Calculations on ZrTiCu (Imma, orthorhombic) with PET-OMAD-S (machine-learned potential) yield a lowest ω_opt(Γ) (< 0 if imaginary) of -72.26 cm^-1. Calculations on Ti₂SSeTe₂ (P3m1, trigonal) (-3.6% biaxial strain in the (0001) plane) with vdW-DF-C09 yield an electronic DOS in a window of about ±0.2 eV centered on the Fermi energy of 0.488 states/eV per atom, a total energy per atom referenced to zero strain of 23.65 meV atom⁻¹ and an average in-plane normal stress (+ tensile, − compressive) of -4.830 GPa. With r2SCAN+D3(BJ), we obtain for wolframite-type scandium niobate (P2/c, monoclinic) (+3% biaxial strain in the (001) plane) a lowest ω_opt(Γ) (< 0 if imaginary) of 129.8 cm^-1, a mean clamped-ion dielectric constant of 4.946 and a mean long-wavelength refractive index of 2.224. With AM05, we obtain for In₄AlSb₅ (I-4m2, tetragonal) (+2.25% shear strain between [110] and [001]) a total energy per atom referenced to zero strain of 1.481 meV atom⁻¹ and a tangential stress of 0.633 GPa. Calculations on CoPdZn2N (P4/mmm) with DFT (PBEsol) yield a C33 of 434.2 GPa, a C44 of 48.48 GPa, a polycrystalline Poisson's ratio ν (Hill average) of 0.380, a polycrystalline longitudinal sound velocity of 5.057 km s⁻¹, a v_t (polycrystal) of 2.223 km s⁻¹ and a θ_D from elastic constants of 326.9 K. Calculations on EuZnSi (P6₃/mmc, hexagonal) with DFT (PBEsol) yield an electronic DOS in a window of about ±0.2 eV centered on the Fermi energy of 1.604 states/eV per atom, a degree of spin polarisation around E_F of 92.76 % and a maximum spin magnetic moment on a single atom of 6.765 μ_B. Calculations on InGa2AsSb2 (Cm) with LAK (remark: doubtful: it includes the strain energy of another functional's geometry) yield a formation energy from the elements of -0.31 eV per atom. With MS0, we obtain for RbAgZnS₂ (C2/c, monoclinic) a calculated minimum direct band gap of 1.599 eV. Experiment gives RbAgZnS2 (alloy, I4/mmm) a band gap of 2.05 eV (UV-vis diffuse reflectance). With vdW-DF-C09, we obtain for BaMnSO (P2₁/m, monoclinic) a maximum spin magnetic moment on a single atom of 4.110 μ_B. Calculations on Cs₄AuCuAs₂ (C2/m, monoclinic) (at 2 GPa) with DFT (r2SCAN) yield an average volume per atom of 32.8 Å³/atom. Calculations on Sn4Si5Ge (Imm2) with optB88-vdW yield an electronic DOS in a window of about ±0.4 eV centered on the Fermi energy of 0.089 states/eV per atom and an energy relative to the composition-weighted average of Sn₂Si₃ and Sn₂Ge₃ in their Imm2 forms of 7.062 meV atom⁻¹. Calculations on Pb₄MgS₅ (R-3m, rhombohedral) with DFT (r2SCAN) yield a hole eff. mass (directional harmonic avg.) of 0.194 mₑ. With DFT (PBEsol), we obtain for Mg₂HgZn₃Te₆ (P3m1, trigonal) a θ_D from elastic constants of 184.8 K. Calculations on SnHf₂S₂Se₄ (C2, monoclinic) with r2SCAN+rVV10 (remark: without LO-TO splitting) yield a maximum zone-center phonon frequency (no LO-TO splitting) of 297 cm^-1. With BEEF-vdW, we obtain for TiNbMoPt (F-43m) (on the lattice of TiNbMoCo) (remark: without LO-TO splitting) a maximum zone-center phonon frequency (no LO-TO splitting) of 254 cm^-1. Calculations on Al5P2As3 (I-4m2) with GFN1-xTB (tight binding) (remark: without LO-TO splitting) yield a maximum zone-center phonon frequency (no LO-TO splitting) of 410 cm^-1. With PET-OMAD-S (machine-learned potential), we obtain for MoCuAl (I4mm, tetragonal) a bulk elastic modulus of 168 GPa. Calculations on manganese aluminum boride MAB phase with DFT (LDA) yield a net magnetic moment μ of 0.12 μB per atom. With PBE0, we obtain for KNaAg2C4N4 (P2/m) (at 4 GPa) a calculated E_g of 4.65 eV. With HISS, we obtain for dicesium hexachloroplutonate (Cs₂PuCl₆) (P-3m1, trigonal) a calculated E_g of 3.95 eV. With SCAN, we obtain for beta-mercury sulfide (+0.5% uniaxial strain along [001]) an average volume per atom of 25.8 Å³/atom. As measured, unstrained HgS (F-43m) has a volume of 25.05 Å³/atom (diffraction). With HSE12s+SOC, we obtain for Ru₂AlNi (Pmm2, orthorhombic) an electronic DOS in a window of about ±0.2 eV centered on the Fermi energy of 0.407 states/eV per atom and a mean Fermi velocity ⟨v_F⟩ of 4.886 10⁵ m/s. With DFT (PBEsol), we obtain for Cs₂SeF₂Br₄ (I4/mmm, tetragonal) a mean clamped-ion dielectric constant of 3.625, a mean long-wavelength refractive index of 1.904 and a refractive index difference n_e − n_o of -0.373. With PBE0, we obtain for Ba₂H₃Br (P-3m1, trigonal) (+1.5% shear strain between [11-20] and [1-100]) a calculated E_g of 3.79 eV. With DFT (r2SCAN), we obtain for BaPb₃F₈ (Pm-3m, cubic) a hole eff. mass (directional harmonic avg.) of 3.457 mₑ and a highest Gamma-point phonon wavenumber of the calculated cell of 330.5 cm^-1. Calculations on zirconium trisulfide (ZrS₃) (P2₁/m, monoclinic) (+3% uniaxial strain along [010]) with rVV10 yield a total energy per atom referenced to zero strain of 7.518 meV atom⁻¹ and a uniaxial stress σ (positive in tension) of 3.693 GPa. With PET-OMat-S (machine-learned potential), we obtain for Ca₃CoC₄ (C2/m, monoclinic) (+1% biaxial strain in the (100) plane) (remark: doubtful: it relaxed to a cell whose proportions differ from the given one's by over 8%) an average volume per atom of 15.6 Å³/atom. With PET-OMat-S (machine-learned potential), we obtain for Sr₂FeO₂F₂ (I4/mmm, tetragonal) (-3.6% uniaxial strain along [110], other dimensions held) (remark: without LO-TO splitting) a maximum zone-center phonon frequency (no LO-TO splitting) of 547 cm^-1. With DFT (PBEsol), we obtain for VCrIr3Co3 (P-6m2) (remark: doubtful: two programs disagree under PBEsol) a net magnetic moment μ of 0.03 μB per atom. Calculations on Pd5SnSe2 (I4/mmm) (-1.5% biaxial strain in the (001) plane) with HSE06+D3(BJ) yield a calculated E_g of 0.00 eV. Calculations on ScInGa₂N₄ (P3m1, trigonal) (at 1.5 GPa) with hybrid DFT (HSE06) yield a calculated minimum direct band gap of 2.261 eV. With HISS, we obtain for BaAgZn₂ (R3m, rhombohedral) an average volume per atom of 26.6 Å³/atom.